Simulation summary

At the PET-OMat-S (machine-learned potential) level, Al7N2P3As2 (space group Imm2) shows a bulk modulus B0 of 94 GPa.
According to GGA-PBEsol, CrAlB3 (space group Cm) has a cell length a of 7.312 Å, a b of 2.940 Å, a c of 4.747 Å, a ρ_calc of 4.136 g/cm³, a nearest-neighbor distance averaged over all atoms of 1.942 Å and a lattice angle β of the conventional cell of 118.7 deg.
At the SevenNet-0 (machine-learned potential) level, Ag4FCl3 (space group P4/mmm) (-1% (110) biaxial strain) shows a mean atomic volume of 21 Å^3/atom.
According to r²SCAN, HfMoN2 (space group P-3m1) has a mean atomic volume of 11 Å^3/atom.
At the PBE+U level, CsFeS2O8 (space group P-3m1) shows a max. atomic spin moment ms of 4.370 μB.
According to LDA, ordered Ga0.5Al1.5BAs3 (space group Cm) has a calculated minimum direct band gap of 0.307 eV.
At the r²SCAN level, Os2GaP (space group P2_1) (remark: doubtful: it includes the strain energy of another functional's geometry) shows an enthalpy of formation of -0.1 eV/atom.
At the WC level, β-MnAu (+1.5% (111) biaxial strain) shows a calculated energy band gap of 0.0 eV. As measured, unstrained MnAu (phase not stated) has a band gap of 0 eV (metallic, no gap).
According to LDA, CuGaO2 (space group Cmc2_1) (at 7.5 GPa) has a mean atomic volume of 11 Å^3/atom. As measured, CuGaO2 (R-3m) at ambient pressure has a volume of 11.32 Å³/atom (diffraction).
According to GGA-PBE, In2GaP3 (space group Imm2) has an enthalpy of formation of -0.3 eV/atom.
At the MACE-MPA-0 (machine-learned potential) level, ScPb2TaO6 (space group Imm2) (Pmm2-type order, 100% pairs of dissimilar atoms) shows a mean atomic volume of 14 Å^3/atom.
At the RPBE+D3 level, La2Au4AgPb (space group R-3m) shows an electronic DOS in a window of about ±0.2 eV centered on the Fermi energy of 0.394 states/eV per atom.